First-principles data

crystal & space group & system & expt. & functional & remark & result \\
\hline
BeEr3VS7 & P63 & - & - & DFT (PBE) & - & a 9.510 Å; lattice parameter c 6.000 Å \\
tetragonal Cd3STe2 & I-4m2 & (100) biaxial strain, ε = +1% & - & Stillinger-Weber (force field) & - & V/N 31.1 Å³ per atom \\
tetragonal HfWO4 & P4/mmm & - & - & AM05 & - & min. optical phonon freq. at Γ (imag. as negative) 70.28 1/cm \\
Cu2NiS3 & P-6m2 & - & - & SevenNet-0 (machine-learned potential) & - & min. optical phonon freq. at Γ (imag. as negative) -102.3 1/cm \\
Ca2GdGaAs3 & Pnma & - & - & PBE+U & - & V/N 25.1 Å³ per atom \\
full-Heusler Co2FeIn & - & - & - & SevenNet-0 (machine-learned potential) & - & polycrystalline longitudinal sound velocity 5.314 km/s; transverse wave speed cT in a polycrystalline solid 2.187 km/s; Debye characteristic temperature from elastic data 311.2 K \\
VTaC2 & P-6 & +1.2% biaxial strain in the (11-20) plane & - & DFT (PBE) & doubtful: the average over energy may be far from the value at the Fermi level itself, and can even change the other way & electronic DOS in a window of about ±0.4 eV centered on the Fermi energy 0.508 states/eV per atom \\
CuPt-ordered In0.5Ga0.5Sb & - & (11-20) biaxial strain, ε = -1% & - & DFT (PBEsol) & - & lattice parameter c 21.72 Å; density 5.702 g cm⁻³; average nearest-neighbour interatomic distance 2.677 Å; smallest first-neighbour distance of antimony 2.630 Å; maximum first-shell bond length around antimony 2.800 Å; strain perpendicular to the (11-20) plane 0.720 % \\
PtS2 & P-3m1 & +1.6% biaxial strain in the (0001) plane & unstrained PtS2 (P-3m1): volume = 18.26 Å³/atom (diffraction) & GFN1-xTB (tight binding) & - & V/N 16.3 Å³ per atom \\
orthorhombic ordered Cd0.5Mg0.25Zn0.25S0.5Se0.5 & Fmm2 & -2.4% strain along the [010] axis, no transverse cell relaxation & - & DFT (PBE) & - & average nearest-neighbour interatomic distance 2.455 Å; smallest first-neighbour distance of selenium 2.462 Å; maximum first-shell bond length around selenium 2.639 Å \\
rhombohedral Ag3SCl & R3 & - & - & PET-MAD-S 1.6 (machine-learned potential) & - & min. optical phonon freq. at Γ (imag. as negative) 37.89 1/cm \\
orthorhombic GeSi2 & Imm2 & +1.6% equibiaxial strain in (001), other strain components zero & - & Tersoff (force field) & - & E_strain 6.640 meV per atom; mean in-plane normal stress in the tension-positive convention 3.082 GPa \\
tetragonal ScSbO4 & I41/amd & in the ScPO4 lattice & - & DFT (PBEsol) & without LO-TO splitting & highest Γ-point phonon frequency 1120 1/cm \\
tetragonal FePtNi3 & I4mm & - & - & PET-OMat-S (machine-learned potential) & without LO-TO splitting & highest Γ-point phonon frequency 266 1/cm \\
A15 Mo3Ge & - & - & formation enthalpy = -21 kJ/mol & DFT-LDA & - & E_f -0.21 eV atom⁻¹ \\
trigonal Al2GaN3 & P3m1 & - & - & AM05 & - & me* 0.29 m0 \\
cubic Pb3WS6 & Fm-3m & in the Ba3WS6 lattice & - & DFT (PBE) & - & average nearest-neighbour interatomic distance 2.719 Å; Pb-site bond distance averaged over the first neighbor shell 3.579 Å \\
trigonal ordered WS0.75Se1.25 & P3m1 & (0001) biaxial strain, ε = +1% & - & DFT-LDA & - & calculated lowest direct band-gap energy E_dir 0.845 eV \\
tetragonal Zn3Sn5O8 & P4mm & - & - & HSEsol & doubtful: the step to a band edge, which was taken from another method's bands, may not hold here & calculated band-gap energy 0.00 eV \\
trigonal GeSn5 & P3m1 & - & - & DFT-LDA & doubtful: it includes the strain energy of another functional's geometry & E_f 0.03 eV atom⁻¹ \\
rhombohedral TlInTe3 & R3m & - & - & PBE+D3(BJ) & - & E_f -0.14 eV atom⁻¹ \\
AlN & - & sheet & - & HSE06@PBE & - & ionization potential 6.23 eV \\
Zn3SSeTe & P3m1 & +1.5% biaxial strain in the (0001) plane, other dimensions held & - & DFT-LDA & - & calculated lowest direct band-gap energy E_dir 0.153 eV \\
rhombohedral La2NiGeO6 & R-3 & - & - & PBE+U & - & a 5.591 Å; lattice parameter c 13.36 Å \\